Simulation summary

Formula, Space group, Case, observed, Functional, Remark, Result
hexagonal lutetium (Lu), P63/mmc, -, -, BEEF-vdW, -, net magnetic moment 0.00 μB per atom
monoclinic sodium trititanate (Na2Ti3O7), P21/m, -, volume 12.16 Å³/atom (diffraction), revPBE, -, volume 12.8 Å³ per atom
Mn4Nb2O9, P-3c1, -, -, PBE+U, "of the electrons alone, at long wavelengths", refractive index 2.25; birefringence 0.0740
monoclinic potassium tungstate (K2WO4), C2/m, -, -, PBE+D3, -, calculated least direct gap 4.84 eV
carlinite (thallium(I) sulfide), -, -, Tl2S (anti-CdI2 type): formation enthalpy -97 kJ/mol, "r2SCAN, corrected for spin-orbit coupling", -, formation energy -0.36 eV per atom
L12 Ni3Fe, -, -, -, vdW-DF-cx, -, formation energy -0.09 eV per atom
orthorhombic terbium manganite (TbMnO3), Pnma, -, "a = 5.856, b = 7.401, c = 5.302 Å (diffraction, on the paper's own axes)", vdW-DF2, -, lattice constant a 6.067 Å; lattice constant b 7.487 Å; lattice constant c 5.403 Å
theta-copper dialuminide, I4/mcm, -, "formation enthalpy -9.75 kcal/mol, or -0.141 eV/atom (298 K)", PBE+D3, -, formation energy -0.14 eV per atom
orthorhombic PdAg2O2, Immm, -, "a = 3.008 Å (X-ray powder diffraction, on the paper's own axes)", PBE, -, lattice constant a 3.044 Å; lattice constant b 4.567 Å; lattice constant c 10.261 Å
cubic Laves phase Zn2Hf, -, -, "Debye temperature 289 K (calorimetric, low-temperature thermal measurement)", r2SCAN+D3, -, longitudinal speed of sound 4.67 km/s; transverse speed of sound 2.74 km/s; Debye temperature 360 K
cubic Ti4CdCu3O12, Im-3, -, a = 7.384 Å (ceramic), revPBE+D3, -, lattice constant a 7.402 Å
La4FeSb2S10, Pbcm, -, -, r2SCAN, in its own antiferromagnetic order, net magnetic moment 0.00 μB per atom
rock-salt AgBr, Fm-3m, -, band gap 2.69 eV, HSE06, -, calculated band gap 2.03 eV
orthorhombic BaV2O6·H2O, P212121, structure from r2SCAN relaxation, -, HSE06, -, calculated band gap 4.74 eV
bytízite (Cu3SbSe3), -, -, "optical gap 0.95 eV (roughly, from a Tauc plot for an indirect gap, at room temperature, by optical absorption, on a powder)", HSE06+D3, -, calculated band gap 1.36 eV
V2CAs, P63/mmc, -, -, BEEF-vdW, -, spin moment of V 0.00 μB
rock-salt silver fluoride, Fm-3m, -, zone-centre TO phonon 5.1 THz (NaCl structure), BEEF-vdW, -, TO phonon at Γ 150 cm⁻¹
columbite-type magnesium niobate, -, -, "optical gap 4.2 eV (single crystal, 15 K, optical absorption edge)", HSE06, -, calculated least direct gap 5.30 eV
orthorhombic Hg3Cs2S4, Ibam, -, band gap 2.81 eV (direct), r2SCANh, -, calculated least direct gap 2.90 eV
double perovskite Ba2MgWO6, Fm-3m, -, volume 13.32 Å³/atom (diffraction), vdW-DF2, -, volume 14.3 Å³ per atom
tetragonal yttrium orthovanadate (YVO4), I41/amd, -, -, LDA, -, electronic permittivity 4.35
tetragonal lanthanum copper oxysulfide (LaCuOS), P4/nmm, -, -, PBE, -, formation energy -2.05 eV per atom
orthorhombic tantalum(V) nitride (Ta3N5), Cmcm, -, -, r2SCAN+rVV10, the highest polar mode's, TO phonon at Γ 860 cm⁻¹
IrSb3, Im-3, -, volume 24.73 Å³/atom (diffraction), rev-vdW-DF2, -, volume 25.6 Å³ per atom
nickel orthosilicate spinel, -, -, "formation enthalpy -1390 kJ/mol (powder, 298.15 K)", r2SCAN0, -, formation energy -2.43 eV per atom
cubic thallium chloride (TlCl), Pm-3m, -, "C44 7.69 GPa (cubic, single crystal, 298 K)", RPBE, -, elastic constant C33 32.2 GPa; elastic constant C44 1.0 GPa; elastic constant C66 1.0 GPa
orthorhombic antimony trifluoride (SbF3), Ama2, -, "a = 7.26, b = 7.46, c = 4.95 Å (single crystal, single-crystal diffraction, on the paper's own axes)", BEEF-vdW, -, lattice constant a 7.337 Å; lattice constant b 7.817 Å; lattice constant c 5.230 Å
half-Heusler zirconium nickel tin, F-43m, -, -, "BEEF-vdW, with its ensemble's spread", -, formation energy -0.64 eV per atom
K3Cu3Th2S7, Cmcm, on the r2SCAN structure, "optical gap 2.49 eV (at an unstated temperature, by optical spectroscopy)", r2SCAN with spin-orbit coupling, -, calculated band gap 1.60 eV
orthorhombic sodium metasilicate (Na2SiO3), Cmc21, -, formation enthalpy -1554.9 kJ/mol (298 K), r2SCAN+D4, -, formation energy -2.58 eV per atom
double perovskite WCaSr2O6, P21/c, -, "volume 13.84 Å³/atom (293 K, diffraction)", MS2, -, volume 13.8 Å³ per atom
jadarite (LiNaHSiB3O8), -, -, -, "PBEsol, Reuss's bound at 300 K, on the crystal relaxed again in that", -, bulk modulus 49 GPa